| Formula | Space group | Method | Remark | Heat of formation [eV atom⁻¹] | lab value |
|---|---|---|---|---|---|
| RhNi₃Zn₄ | P4/mmm | HSE06 | - | -0.36 | - |
| Ga₃AlP₂As₂ | Amm2 | PBEsol | - | -0.39 | - |
| MgScZn2 | Fm-3m | PBEsol | - | -0.31 | - |
| MgPb₄Se₃S₂ | Immm | PBEsol | - | -0.66 | - |
| CaAl2O4 | P21/m | MS1 | - | -3.20 | CaAl2O4 (P21/c): formation enthalpy = -2327 kJ/mol (298 K) |
| CdGa₄P₄Se | R3m | HSE06 | - | -0.52 | - |
| NbNiIrPt | Pmmm | r2SCAN | - | -0.53 | - |
| Rh₈CoNi | P2/m | AM05 | doubtful: it includes the strain energy of another functional's geometry | 0.04 | - |
| Rb₂Te₅ | C2/m | r2SCAN | - | -0.65 | - |
| SrCaHf₃O₈ | Cm | SevenNet-l3i5 (machine-learned potential) | - | -3.40 | - |
| Sc₅AlN₆ | Pmmm | SevenNet-0 (machine-learned potential) | - | -1.80 | - |
| HfTiMoCu | P4mm | PBEsol | - | -0.13 | - |
| LiHgN | R3m | PET-OMat-S (machine-learned potential) | - | -0.24 | - |
| Cu3S | Cmcm | BEEF-vdW | doubtful: it relaxed to a cell whose proportions differ from the given one's by over 8% | 0.08 | - |
| HfCuSn | F-43m | vdW-DF3-opt1 | - | -0.22 | - |
| MgZnS2 | Cm | HSE06 | - | -1.26 | - |
| Mg3Ta2NbN6 | C2/m | r2SCAN | - | -1.26 | - |
| TiCoPtGa | I4̄m2 | HSE06 | - | -0.68 | - |
| MoSe2 | Pa-3 | SevenNet-l3i5 (machine-learned potential) | - | -0.24 | MoSe2 (P63/mmc): formation enthalpy = -234.2 kJ/mol (powder, 298.15 K, fluorine-combustion calorimetry) |
| Y2PdCuAl4 | Amm2 | N12 | - | -0.66 | - |
| SrGaTaS5 | C2/c | PBEsol | - | -1.14 | - |
| Mg₂PbGeP₂As₂ | C2 | MS2 | doubtful: it includes the strain energy of another functional's geometry | -0.25 | - |
| Al₃GaGeAs₂Se | Cm | r²SCAN+D3(BJ)-ATM+SOC | doubtful: it includes the strain energy of another functional's geometry | -0.48 | - |
| pyrochlore Lu2Zr2O7 | Fd-3m | HSE06 | - | -3.57 | - |